formula, symmetry, system, theory, computed E_gap [eV], experiment
TiNiCu3, Cm, -, r²SCAN, 0.00, -
KMgPO₄·H₂O, Pc, -, r²SCAN, 5.89, -
Ga₃ZnON₃, R3m, -, HSE06, 2.47, -
YMg5Al9C10, Cm, -, r2SCANh, 2.21, -
W₈Se₉S₁₆, P3̄, -, HSE06, 1.63, -
CeCmO4, P4/mmm, -, HSE06, 1.36, -
PtS₂, R3̄m, -, HSE06+D3, 1.45, PtS2 (P-3m1): band gap = 0.95 eV
CuCsGeSe₃, P4cc, -, HSE06, 2.26, -
SnCo₂Ti₂Se, P4̄m2, -, HSE06, 1.33, -
LuBiS3, Pnma, -, r²SCAN, 2.31, -
Ga₂Zn₅Cu₅Ni₃, P4mm, -, r²SCAN, 0.00, -
Cu2FeSiSe4, I-42m, -, HSE06, 2.06, -
RuIn2, Fddd, -, r2SCAN+rVV10, 0.00, -
Nb₂AlGdO₆, Ima2, -, HSE06, 2.22, -
W₂SnTi₂PbO₁₂, Pc, -, HSE06, 2.66, -
AgTlO₂, I4/mmm, -, r²SCAN, 0.00, -
PF₃, Pnma, -, PBE0, 8.06, -
W₆BaBr₃Cl₁₁, P31c, -, HSE06, 4.26, -
La2Ta3O8S2, Pnnm, -, HSE06, 1.82, -
Sn₂Au₃Ge₃As₆, I4̄3m, start: HSE06, GW (G₀W₀@HSE06), 0.26, -
WO₃, R3m, -, HSE06, 3.29, WO3 (P21/c): band gap = 2.7 eV
luzonite-type In₀.₂₅Ga₀.₇₅N, -, -, HSE06, 2.19, "In0.25Ga0.75N (alloy, P63mc): band gap = 2.55 eV (film, 105 nm, 295 K, optical transmission)"
In₃Li₂Si₂As, Imm2, -, HSE06, 0.77, -
ZnBeTe2, I-42d, -, HSE06, 2.81, -